Formula  Space group  Case  measured  Method  Calculated band gap [eV]
ordered PbS0.5Se0.5  P4/mmm  at 3 GPa  PbS0.5Se0.5 (alloy, Fm-3m) at ambient pressure: band gap 0.33 eV (300 K)  HSEsol  0.48
MgGeO2  Cmc21  -  -  LDA  1.75
thortveitite-type magnesium pyroarsenate  -  -3% biaxial strain in the (010) plane  -  PBE0@PBE  5.95
Al5ScN6  R32  -  -  PBEsol  2.67
CuAu-ordered Ga0.5Al0.5N  -  -  -  HSE03  4.11
Ga3AlO6  Cm  -  Al0.5Ga1.5O3 (alloy, monoclinic beta, C2/m): band gap 5.15 eV (film, XPS energy loss onset)  HSE06@PBE  4.47
MnCdSeTe  P3m1  -  -  PBEsol  0.00
ScGe2SbTe5  P3m1  -0.5% biaxial strain in the (10-10) plane  -  LDA  0.37
V2WNbO8  Cmm2  -2.4% biaxial strain in the (100) plane  -  PBE  0.00
GaN (gallium(III) nitride)  P63/mmc  -  GaN (hexagonal, P63mc): band gap 3.4 eV  HSE06@PBE  2.49
RhLiRb2Cl6  P-3m1  -  -  HSE06@PBE  3.39
Zn2HgBeS4  P3m1  -  -  PBEsol  0.92
kyanite (Al2SiO5)  -  -  band gap 9.4 eV (kyanite, 300 K, normal-incidence specular reflectance)  HSE06@PBE  7.30
Ga2Ca3O5Cl2  I4/mmm  +2% uniaxial strain along [110]  -  PBE+D3  2.42
NbPCl  R3m  -  -  LDA  0.00
In2GaAlO6  P-6m2  -  -  GW (G₀W₀@PBEsol)  3.46
Zr2Ag  I4/mmm  on the lattice of CuZr2  -  PBEsol  0.00
NiPdPtFe  Pmmm  -3.6% biaxial strain in the (001) plane, other dimensions held  -  LDA (VWN)  0.00
HfTaMoC3  C2  -  -  vdW-DF-cx  0.00
ordered Sn0.5Ge0.5Se  Pmc21  +1% biaxial strain in the (001) plane  -  LDA  0.56
MnMgSeTe  Pm  +2% uniaxial strain along [001]  -  HSE06  0.66
Li2ZrF6 (lithium hexafluorozirconate)  P-31m  -  -  PBE  6.72
TaWC2  P4/mmm  +2.4% biaxial strain in the (001) plane  -  PBEsol  0.00
CrPTe4  -  nanosheet  -  PBE  0.00